First-principles data

Within r2SCAN+D3(BJ)-ATM, C8H20Cl4Se2Sn [No. 14] (pressurized to 0.5 GPa) is found to have a m_e* of 1.76 m₀.
Ba2SrWO6 [No. 12] (under biaxial strain of +2.25% in the (010) plane) was studied in LDA, where its mean atomic volume equals 15.6 A^3/atom.
Within r2SCAN+rVV10, C9H5N [No. 2] ((010) in-plane biaxial strain of +3%, no out-of-plane cell relaxation) is found to have a m_e* of 2.31 m₀.
Within PBEsol, NbCo2 [No. 194] (under biaxial strain of +1.6% in the (0001) plane) is found to have a magnetic moment of 0.34 μB/atom.
ZrV2C [No. 63] (under biaxial strain of -1.2% in the (010) plane) was studied in r²SCAN, where its computed band gap equals 0.00 eV.
Tl4MoS4 [No. 215] was studied in PBEsol, where its formation energy from the elements equals -0.27 eV atom⁻¹.
Rh4Ru [R-3m] (on the lattice of Rh4Ni) was studied in HSEsol, where its computed band gap equals 0.00 eV.
Within PBEsol, BeZn2Se2Te [P3m1] (+1.5% biaxial strain in the (10-10) plane) is found to have a mean atomic volume of 22.7 A^3/atom.
Within r²SCAN, TaV2Ti2Si10 [No. 139] is found to have a formation energy from the elements of -0.34 eV atom⁻¹.
Within HSE06, Ba2Sc2Sn2O [No. 139] is found to have a computed band gap of 0.00 eV.
Within r²SCAN, Lu3CuSiSe7 [No. 173] (at the lattice parameters of La3CuSiSe7) (remark: doubtful) is found to have a m_e* of 0.44 m₀.
InGa3Al2As2Sb4 [No. 1] (uniaxially strained by +1% along [010]) was studied in PBEsol, where its E_strained − E_unstrained equals 0.668 meV/atom and its σ_uniaxial (tensile > 0) equals 0.818 GPa.
CsScH2P2O8 [P21/c] (+4.5% uniaxial strain along [100]) was studied in r2SCAN+D3(BJ), where its E_strained − E_unstrained equals 7.214 meV/atom and its σ_uniaxial (tensile > 0) equals 4.157 GPa.
BeCdHgTe3 [P3m1] was studied in r²SCAN, where its C13 equals 30.06 GPa, its C33 equals 88.59 GPa, its C44 equals 15.69 GPa, its ν_H equals 0.330, its polycrystalline longitudinal elastic wave velocity v_l equals 3.264 km s⁻¹ and its aggregate shear-wave velocity V_S equals 1.643 km s⁻¹.
IrNiAg3Pt2 [No. 8] was studied in HSE06 (remark: doubtful), where its formation energy from the elements equals 0.12 eV atom⁻¹.
Fe2Al [No. 164] was studied in LDA, where its N(E) within ~0.2 eV of E_F equals 0.749 states/eV per atom, its Fermi velocity averaged over the Fermi surface equals 3.586 10⁵ m/s, its spin polarisation in the vicinity of the Fermi level equals 1.59 %, its highest spin moment of any atom equals 1.858 μ_B, its shear modulus (VRH average) equals 88.52 GPa and its modulus of elasticity (Hill average) equals 228.8 GPa.
Within PBEsol, ordered Sn1.5Ge3.5C [No. 8] is found to have a N(E) within ~0.4 eV of E_F of 0.322 states/eV per atom.
Within mBJ, ordered Rb1.5K0.5CuP [No. 6] (remark: doubtful) is found to have a directionally averaged hole effective mass (harmonic mean) of 2.820 m₀.
Within PBEsol, Ag2HgBr2I2 [No. 1] is found to have a mean atomic volume of 33.3 A^3/atom.
montroydite (mercury oxide) ([010] axis strained by -2.4%, remaining dimensions unchanged) was studied in HSE06+D3(BJ), where its computed band gap equals 2.10 eV. Measurements on unstrained HgO (Pnma) find a band gap of 2.2 eV (at an unstated temperature).
ordered ScP0.2As0.8 [No. 71] was studied in PBEsol, where its N(E) within ~0.2 eV of E_F equals 0.141 states/eV per atom.
Sr3Al2O6 (tristrontium aluminate) [No. 167] was studied in MACE-MPA-0 (machine-learned potential), where its mean atomic volume equals 15.7 A^3/atom.
Cu2ZnGeTe4 [No. 40] was studied in PBEsol, where its formation energy from the elements equals -0.15 eV atom⁻¹.
SrRu2Se6 [No. 162] was studied in vdW-DF3-opt1, where its N(E) within ~0.2 eV of E_F equals 0.374 states/eV per atom.
InYTe2 [No. 66] was studied in HSE06, where its N(E) within ~0.2 eV of E_F equals 0.286 states/eV per atom.
Sc5HfAu4 [No. 123] was studied in PBEsol, where its lowest ω_opt(Γ) (< 0 if imaginary) equals 39.98 cm-1.
Ta2Si (ditantalum silicide) [No. 140] (uniaxially strained by +2.4% along [110]) was studied in MACE-MPA-0 (machine-learned potential), where its E_strained − E_unstrained equals 8.937 meV/atom and its σ_uniaxial (tensile > 0) equals 7.276 GPa.
Within GLLB-SC, CdZn5Se4Te2 [No. 157] (under biaxial strain of +0.8% in the (0001) plane) is found to have a directionally averaged hole effective mass (harmonic mean) of 0.281 m₀.
Within revTPSS, niccolite (nickel arsenide) (under biaxial strain of +3% in the (10-10) plane) is found to have a N(E) within ~0.2 eV of E_F of 0.539 states/eV per atom, a Fermi velocity averaged over the Fermi surface of 5.709 10⁵ m/s, an E_strained − E_unstrained of 13.18 meV/atom and a mean in-plane stress (negative in compression) of 5.184 GPa.
Within PBEsol, V6CrGe [No. 143] is found to have a mean atomic volume of 12.9 A^3/atom.
Pt4NiCu3 [P4/mmm] (+3% uniaxial strain along [100], other dimensions held) was studied in HSE06, where its N(E) within ~0.2 eV of E_F equals 0.343 states/eV per atom, its spin polarisation in the vicinity of the Fermi level equals -9.81 % and its highest spin moment of any atom equals 1.362 μ_B.
Within r2SCAN+D3(BJ), C8H9NOS [No. 2] (pressurized to 3 GPa) (remark: doubtful) is found to have a m_e* of 2.59 m₀.